Task: estimate the r²SCAN+D3(BJ) result for TiMoS4 (space group R3m).
Answer: average volume per atom 18 Å³ per atom

Q: What does WC give for W5Mo3 (space group P-4m2)?
A: The average volume per atom is 16 Å³ per atom.

Q: What does optB88-vdW give for AsBr3Sr3 (space group Pm-3m, no. 221)?
A: The average volume per atom is 34 Å³ per atom.

Task: estimate the GGA-PBEsol result for SnO (space group P213).
Answer: average volume per atom 18 Å³ per atom
Measurements on SnO (P4/nmm) find a volume of 17.48 Å³/atom (diffraction).